Q: What does DFT-PBEsol give for Ti2FePd9 (No. 123) (+3% shear strain between [001] and [100])?
A: The net moment is 0.37 μB per atom.

Q: What does vdW-DF-C09 give for Pb2TiRuO6 (No. 123)?
A: The net moment is 0.04 μB per atom.

Task: estimate the DFT-r2SCAN result for Nb2MoIr3Co6 (No. 47) (-1.2% biaxial strain in the (001) plane).
Answer: net moment 0.31 μB per atom

Task: estimate the PBEsol+D3(BJ) result for NpSi3 (P4/mmm) (+2.4% biaxial strain in the (001) plane).
Answer: net moment 0.00 μB per atom

Q: What does DFT-r2SCAN give for LaY2Co2B2C3 (No. 139)?
A: The net moment is 0.11 μB per atom.

Task: estimate the DFT-PBEsol result for Sr2FeZnO6 (No. 225) (at 3 GPa).
Answer: net moment 0.40 μB per atom

Task: estimate the LDA (VWN) result for MnCo2Pt9 (P4/mmm).
Answer: net moment 0.81 μB per atom

Task: estimate the DFT (LDA) result for CoPtPdNi5 (P4/mmm).
Answer: net moment 0.69 μB per atom

Task: estimate the optPBE-vdW result for FeCoNi2 (No. 139) (-2.4% biaxial strain in the (001) plane).
Answer: net moment 1.37 μB per atom

Q: What does DFT-HSE06 give for Ba2RuFeSe6 (No. 225)?
A: The net moment is 0.80 μB per atom.

Q: What does LDA+SOC give for UPd2Si2 (I4/mmm) (+3.6% biaxial strain in the (001) plane)?
A: The net moment is 0.00 μB per atom.

Q: What does HISS give for TaNb2Cr2N5 (No. 44) (at 15 GPa)?
A: The net moment is 0.47 μB per atom.

Task: estimate the DFT-PBEsol result for MnCo2Ni (No. 119).
Answer: net moment 0.93 μB per atom

Task: estimate the DFT (LDA) result for Np2Pt2Sn (No. 127).
Answer: net moment 1.41 μB per atom

Q: What does DFT-PBEsol give for CoNi5 (P-62m)?
A: The net moment is 0.82 μB per atom.

Task: estimate the DFT-PBEsol result for RbMnS2 (No. 119) (remark: not the ground state).
Answer: net moment 1.00 μB per atom

Task: estimate the DFT-HSE06 result for CoIrF6 (R-3).
Answer: net moment 0.50 μB per atom

Task: estimate the MS-PBEl result for CrGeO3 (No. 51) (spins alternating (100) planes).
Answer: net moment 0.00 μB per atom

Q: What does rVV10 give for HfZrVS6 (No. 8) (spins alternating (010) planes)?
A: The net moment is 0.00 μB per atom.

Q: What does DFT-PBEsol give for CuFe2CoNi (No. 99)?
A: The net moment is 1.38 μB per atom.

Q: What does DFT-PBEsol give for Mn2Fe5Ni (No. 99)?
A: The net moment is 1.83 μB per atom.

Task: estimate the DFT (LDA) result for AmBi (No. 166).
Answer: net moment 0.00 μB per atom

In the lab, unstrained Fe0.3333Co0.3333Ni0.3333 (alloy, Fm-3m) shows a saturation moment per atom of 1.7 μB (5 K, SQUID magnetometry).
Q: What does DFT-HSE06 give for FeCoNi (No. 156) (on the lattice of RuCoNi) (remark: doubtful: the cell isn't fully relaxed)?
A: The net moment is 1.91 μB per atom.

Q: What does DFT-PBEsol give for manganese monoxide (MnO) (No. 160) (remark: not the ground state)?
A: The net moment is 2.49 μB per atom.